{"compound": "ordered Sn2.5Si1.5Pb", "space_group": "R3m", "system": "lattice fixed to that of Sn5Ge2Si3", "method": "optB88-vdW", "density of states within about 0.2 eV of the Fermi energy [states/eV per atom]": 0.219}
{"compound": "Ca2PdSn3", "space_group": "Cm", "method": "MACE-MPA-0 (machine-learned potential)", "ΔH_f [eV/atom]": -0.64}
{"compound": "Ag2InAlSe4", "space_group": "I-4", "method": "WC", "calculated lowest direct bandgap [eV]": 0.532}
{"compound": "VMo", "space_group": "P4/mmm", "system": "superlattice with 3/3 periodicity", "method": "DFT-r2SCAN", "calculated density [g cm⁻³]": 8.460, "mean NN distance [Å]": 2.644, "unit cell dimension a [Å]": 3.079, "c-axis length [Å]": 9.123, "mean nearest-neighbour (NN) distance of molybdenum for a coordination number of 8 [Å]": 2.679, "mean nearest-neighbour (NN) distance of vanadium for a coordination number of 8 [Å]": 2.633}
{"compound": "B1 AgCl", "method": "DFT-PBEsol", "atomic volume [Å³/atom]": 20.2, "observed": "volume 21.33 Å³/atom (diffraction)"}
{"compound": "ordered Sr0.5Ca0.5S", "space_group": "P4/mmm", "system": "-1.5% (001) biaxial strain", "method": "r²SCAN+D3(BJ)", "atomic volume [Å³/atom]": 24.5}
{"compound": "MgAg2SnS4", "space_group": "I-42m", "method": "vdW-DF2", "atomic volume [Å³/atom]": 26.8}
{"compound": "MgZnHfTiN4", "space_group": "P2/m", "system": "-1.2% (001) biaxial strain", "method": "MACE-MPA-0+D3(BJ) (machine-learned potential)", "strain energy E_s [meV/atom]": 4.556, "average in-plane stress (σ_xx + σ_yy)/2 (tensile > 0) [GPa]": -6.071}
{"compound": "Ba4Se3SI4", "space_group": "C2", "method": "PET-OMat-S (machine-learned potential)", "atomic volume [Å³/atom]": 40.8}
{"compound": "CsAcSe2", "space_group": "P63/mmc", "system": "biaxially strained by +1.6% in the (11-20) plane, cell otherwise fixed", "method": "WC", "calculated lowest direct bandgap [eV]": 2.543}
{"compound": "L12 TiAl3", "system": "under +3% shear between [110] and [001]", "method": "HSEsol", "density of states within about 0.2 eV of the Fermi energy [states/eV per atom]": 0.489, "average v_F [10⁵ m/s]": 5.784, "strain energy E_s [meV/atom]": 3.480, "shear stress [GPa]": 2.590}
{"compound": "NaBaSrO6I", "space_group": "F-43m", "method": "mBJ", "remark": "doubtful", "directional harmonic mean hole mass ⟨1/m_h*⟩⁻¹ [mₑ]": 2.422}
{"compound": "Sc4TiVNi6", "space_group": "C2/m", "system": "external pressure of 5 GPa", "method": "DFT-r2SCAN", "d_max from Ti to its first coordination shell [Å]": 2.576, "volumetric change [%]": -3.789}
{"compound": "Cs3ClBr2", "space_group": "P-3m1", "method": "rSCAN", "remark": "doubtful", "directional harmonic mean hole mass ⟨1/m_h*⟩⁻¹ [mₑ]": 2.278}
{"compound": "Y4O", "space_group": "Pm-3m", "method": "DFT-r2SCAN", "remark": "without LO-TO splitting", "highest phonon wavenumber at q = 0 (without LO–TO splitting) [cm-1]": 245}
{"compound": "Be3CdSe2Te2", "space_group": "R3m", "method": "DFT-r2SCAN", "ΔH_f [eV/atom]": -0.61}
{"compound": "CaPd2Pb", "space_group": "Immm", "method": "DFT-r2SCAN", "atomic volume [Å³/atom]": 19.9}
{"compound": "Ni2Cu3", "space_group": "C2/m", "method": "EAM (force field)", "remark": "without LO-TO splitting", "highest phonon wavenumber at q = 0 (without LO–TO splitting) [cm-1]": 267}
{"compound": "PtNiCuRu", "space_group": "Pmmm", "method": "PET-OMat-S (machine-learned potential)", "remark": "doubtful: the cell and its end members may not have kept one structure", "enthalpy of mixing ΔH_mix from the P4/mmm end members PtNiCu2 and PtNiRu2 [meV/atom]": 120.2}
{"compound": "Mg6S2Te3Se", "space_group": "Cm", "method": "DFT-HSE06", "ΔH_f [eV/atom]": -1.23}
{"compound": "GeSbSe3", "space_group": "R3m", "method": "rVV10", "remark": "without LO-TO splitting", "highest phonon wavenumber at q = 0 (without LO–TO splitting) [cm-1]": 211}
{"compound": "AgCuHgPbTe4", "space_group": "I-4", "system": "on the lattice of AgCuHgGeTe4", "method": "DFT-PBEsol", "calculated energy band gap [eV]": 0.00}
{"compound": "Ge3C", "space_group": "P-3m1", "method": "DFT-r2SCAN", "Debye temperature (elastic) [K]": 412.5}
{"compound": "LiAgO2", "space_group": "C2/c", "method": "DFT-HSE06", "calculated energy band gap [eV]": 2.57}
{"compound": "In5GaP5As", "space_group": "P3m1", "method": "DFT-r2SCAN", "remark": "without LO-TO splitting", "highest phonon wavenumber at q = 0 (without LO–TO splitting) [cm-1]": 361}
{"compound": "CdZn2Se3", "space_group": "P3m1", "system": "external pressure of 3 GPa", "method": "GW (G0W0@r²SCAN)", "calculated lowest direct bandgap [eV]": 2.110}
{"compound": "Ba2CdS3", "space_group": "Immm", "method": "DFT-HSE06", "calculated energy band gap [eV]": 2.62}
{"compound": "Cd2Sn2AsSb3", "space_group": "C2", "method": "DFT-PBEsol", "VRH shear modulus G [GPa]": 19.28, "Young's modulus (Voigt–Reuss–Hill average) [GPa]": 50.66, "ν_H": 0.314, "polycrystalline longitudinal elastic wave velocity v_l [km/s]": 3.515, "isotropic aggregate V_S [km/s]": 1.831, "Debye temperature (elastic) [K]": 191.0}
{"compound": "HgF2", "space_group": "Pnma", "system": "+3% axial strain in the [100] direction", "method": "DFT-HSE06", "calculated energy band gap [eV]": 2.62}
{"compound": "Ti4NbMo3N4", "space_group": "I4mm", "method": "SevenNet-l3i5 (machine-learned potential)", "remark": "doubtful: the cells may differ in a second way, such as a distortion that only some of them made, so their differences needn't come from the stated change", "enthalpy of mixing ΔH_mix from the P4/nmm end members TiMoN and TiNbN [meV/atom]": 34.91}
{"compound": "PtRh3", "space_group": "P4/mmm", "method": "HISS", "density of states within about 0.2 eV of the Fermi energy [states/eV per atom]": 0.793, "average v_F [10⁵ m/s]": 6.148}
{"compound": "Heusler TiNi2Ga", "space_group": "Fm-3m", "method": "DFT-PBEsol", "density of states within about 0.2 eV of the Fermi energy [states/eV per atom]": 0.831, "average v_F [10⁵ m/s]": 2.755, "direction-averaged Drude plasma frequency [eV]": 3.883, "orientation-averaged ρλ product [10⁻¹⁶ Ω m²]": 9.709}